Simulation summary

When the terbium rhodium antimonide Tb₄Rh₇Sb₆ in #229 is calculated with DFT-r2SCAN, the σ_abs/V for a small spherical nanoparticle in water at λ = 400–700 nm is 16 μm²/μm³ and the σ_abs/V for a small spherical nanoparticle in water at λ = 700–1350 nm is 4.9 μm²/μm³.
We ran DFT-r2SCAN on intermetallic Hf₂RhAl₃ in #194 and found that its number of electrons in occupied 5d states per Hf atom is 3.0, its occupied Hf 5d band center relative to the Fermi level is -1.97 eV, its number of electrons in occupied 4d states per Rh atom is 8.4, its occupied Rh 4d band center relative to the Fermi level is -3.02 eV, its number of electrons in occupied 3p states per Al atom is 2.3 and its occupied Al 3p band center relative to the Fermi level is -3.50 eV.
We ran r²SCAN+rVV10 on BaZnAs2 in Cmcm and found that its number of electrons in occupied 4p states per As atom is 4.3 and its occupied As 4p band center relative to the Fermi level is -2.92 eV.
When intermetallic YWFe₁₁ in #44 is calculated with r²SCAN + spin-orbit coupling, the magnetic anisotropy energy density is 2.20 MJ/m³, the magnetic anisotropy energy (MAE) is 0.22 meV per magnetic atom, the magnetocrystalline anisotropy field μ₀H_A is 3.2 T, the magnetic hardness parameter κ is 0.96, the theoretical maximum energy product is 601 kJ/m³ and the spin magnetization μ₀M is 1.74 T.
We ran DFT-r2SCAN on Mo₄WCu₅Sr₁₀O₃₀ in #12 and found that its CB effective mass me* at 12° from the a* direction is 0.84 m₀ and its electron effective mass at 12° from the c axis is 3.2 m₀.
We ran r²SCAN+rVV10 on La₄Sb₂TeS in #74 and found that its σ_abs/V for a small spherical nanoparticle in water at λ = 400–700 nm is 11 μm²/μm³ and its σ_abs/V for a small spherical nanoparticle in water at λ = 700–1350 nm is 15 μm²/μm³.
When the lanthanum iron aluminum germanide La₂FeAl₄Ge₂ in #139 is calculated with DFT-r2SCAN, the number of electrons in occupied 3p states per Al atom is 2.0, the occupied Al 3p band center relative to the Fermi level is -3.46 eV, the number of electrons in occupied 4s states per Ge atom is 1.3, the occupied Ge 4s band center relative to the Fermi level is -8.41 eV, the number of electrons in occupied 4p states per Ge atom is 2.8 and the occupied Ge 4p band center relative to the Fermi level is -2.60 eV.
When Bi₃OBr₇ in #156 is calculated with r²SCAN+rVV10, the effective mass of electrons is 0.68 m₀.
When VMoGaC in P-6m2 is calculated with DFT-r2SCAN, the Vzz(V) is 0.57 ×10²¹ V/m², the electric field gradient asymmetry η at the vanadium nucleus is 0.00, the modulus of the vanadium nuclear quadrupole coupling e²Qq/h is 0.717 MHz, the highest pure quadrupole resonance frequency of vanadium is 0.154 MHz, the Vzz(Mo) is 1.99 ×10²¹ V/m² and the electric field gradient asymmetry η at the molybdenum nucleus is 0.00.
When Ca7Sb3N2 in Cmmm is calculated with DFT-r2SCAN, the real dielectric function ε1(633 nm) is 7.1 and the ε2 at 633 nm is 2.3.
When YbB₂C in #135 is calculated with DFT-r2SCAN, the d ln M/d ln V is -1.00 and the incompressibility K is 155 GPa.
When the strontium chromium vanadium oxide SrCrVO₅ in #15 is calculated with r²SCAN+U (remark: elastically unstable), the elastic tensor component C44 is 6.9 GPa, the elastic tensor component C55 is 64.6 GPa, the elastic tensor component C66 is 37.3 GPa, the elastic tensor component C15 is 40.4 GPa, the elastic tensor component C25 is -4.4 GPa and the elastic tensor component C35 is -22.7 GPa.
We ran DFT-r2SCAN on the lithium manganese plutonium sulfide Li₃Mn₂PuS₆ in #12 and found that its E_form is -1.40 eV atom⁻¹.
We ran r²SCAN+rVV10 shifted to the HSE06 gap on the cesium silver lanthanum iodide Cs₂AgLaI₆ in #164 and found that its ordinary refractive index at 589 nm is 2.09 and its refractive index along the c axis at 589 nm is 2.08.
We ran DFT-r2SCAN on AgBa₃Sb₂O₉ in #164 and found that its dNN(Sb–O) is 1.95 Å, its dNN(Ag–O) is 2.23 Å and its dNN(Ba–O) is 2.89 Å.
We ran r²SCAN+U on the lithium nickel oxide Li₅Ni₇O₁₂ in #5 and found that its electron m* (∥ b) is 1.6 m₀, its me* at 4° from [101̄] is 2.4 m₀ and its CB effective mass me* at 22° from the a* direction is 27 m₀.
When AgH₃F₆ in #2 is calculated with r²SCAN+rVV10, the me* at 2° from [110] is 1.6 m₀, the me* at 10° from [11̄0] is 5.0 m₀ and the effective electron mass at 2° to the ab-plane normal is 41 m₀.
We ran DFT-r2SCAN on LaMgPd6 in P4/mmm and found that its E_form is -0.62 eV atom⁻¹.
When intermetallic CrMnCo₂ in #139 is calculated with DFT-r2SCAN, the max. atomic-sphere spin moment ms is 3.32 μB.
When C₁₂H₁₁N₃O₇ in #2 is calculated with r²SCAN + spin-orbit coupling, the hole-band spin splitting is 0.00 meV, the linear-in-k valence-band spin-splitting parameter is 0.00 eV Å, the spin splitting ΔCB is 0.00 meV and the conduction-band spin-splitting coefficient α is 0.00 eV Å.
We ran DFT-r2SCAN on intermetallic LaCu₄Au₈ in #139 and found that its σ_abs/V for a small spherical nanoparticle in water at λ = 400–700 nm is 22 μm²/μm³ and its σ_abs/V for a small spherical nanoparticle in water at λ = 700–1350 nm is 3.2 μm²/μm³.
We ran r²SCAN+rVV10 on C₁₁H₁₁NO₃ in #2 and found that its elastic tensor component C44 is 7.3 GPa, its elastic tensor component C55 is 5.9 GPa, its elastic tensor component C66 is 11.6 GPa, its elastic tensor component C14 is -0.3 GPa, its elastic tensor component C15 is 0.9 GPa and its elastic tensor component C16 is 9.1 GPa.
We ran DFT-r2SCAN on SnNb₄C₂N in #187 (remark: metallic, and in good metals electrons carry most of the heat) and found that its B/G is 2.07, its longitudinal sound velocity is 6.60 km/s, its sound velocity vT (shear mode) is 3.57 km/s, its average acoustic velocity is 3.99 km/s, its Debye temperature TD is 498 K and its minimum lattice thermal conductivity κ_min is 1.3 W m⁻¹ K⁻¹.
We ran DFT-r2SCAN on intermetallic FePt in #51 and found that its d ln M/d ln V is 0.35 and its incompressibility K is 211 GPa. As measured, FePt (P4/mmm) has a bulk modulus of 208.1 GPa (293 K, electromagnetic acoustic resonance).